| formula | space group | system | method | volume [Å³ per atom] | experiment |
|---|---|---|---|---|---|
| ZrTi3O8 | C222 | +1.5% biaxial strain in the (010) plane | PET-OMat-S (machine-learned potential) | 12.6 | - |
| PbSi₂C₂Sn | P3m1 | - | DFT (PBEsol) | 17.3 | - |
| Cs₃Bi | Fm3̄m | - | PET-OMat-S (machine-learned potential) | 54.0 | - |
| Mg₃Zn₄O₇ | R3m | R3m configuration, 14% heteroatomic pairs | PBE+D3 | 12.3 | - |
| ZrPtGe | F4̄3m | - | DFT (PBE) | 20.0 | ZrPtGe (Pnma): volume = 16.91 Å³/atom (295 K, diffraction) |
| ordered Hf₀.₅Zr₀.₅N | P6̄m2 | ε_[0001] = +2.4%, uniaxial | DFT (PBE) | 12.1 | - |
| CoCu₂ | I4/mmm | - | MACE-MPA-0 (machine-learned potential) | 11.6 | - |
| ordered ScGa₀.₅Al₀.₅O₃ | P6̄m2 | ε_[112̄0] = -1.2%, uniaxial | MACE-MPA-0 (machine-learned potential) | 10.9 | - |
| ordered ZnS₀.₆Te₀.₄ | C2 | - | DFT (PBEsol) | 22.3 | - |
| InAlN2 | Cm | - | PET-OMAD-S (machine-learned potential) | 12.8 | - |
| ordered Ga₀.₅Al₀.₅BN₂ | Cm | ε_biax = +1.2% in the (001) plane | PET-OMAD-S+D3(BJ) (machine-learned potential) | 8.3 | - |
| RbSbF₆ | R3̄ | ε_biax = +1.2% in the (101̄0) plane | DFT (PBEsol) | 16.8 | - |
| Zr2Si3C4Ge | R3m | - | DFT-LDA | 13.5 | - |
| LiMg14BiO16 | P4/mmm | +1% biaxial strain in the (001) plane | PET-OMat-S (machine-learned potential) | 10.4 | - |
| RhCu₂Al₆ | C2/m | pressurized to 10 GPa | r2SCAN meta-GGA | 15.0 | - |
| Ba₂BeO₃ | Cmce | - | MACE-MPA-0 (machine-learned potential) | 16.2 | - |
| Gd₃TiCo | C2/m | - | PBE+U | 25.3 | - |
| CuInGaO4 | R3m | - | DFT (PBE) | 12.0 | - |
| AuCuO₄ | Amm2 | pressurized to 1 GPa | PBE+D3(BJ) | 11.1 | - |
| LiCrS₂ | C2/m | - | DFT (PBEsol) | 14.9 | LiCrS2 (P-3m1): volume = 15.57 Å³/atom (diffraction) |
| Ta₃V₂N₅ | Amm2 | - | MACE-MPA-0 (machine-learned potential) | 10.1 | - |
| ordered ZnS₀.₅Se₀.₅ | P3m1 | - | DFT-LDA | 20.2 | - |
| MgSeO₄ | Cmcm | - | DFT (PBE) | 12.7 | - |
| Sn3Si5 | Amm2 | - | DFT-LDA | 24.0 | - |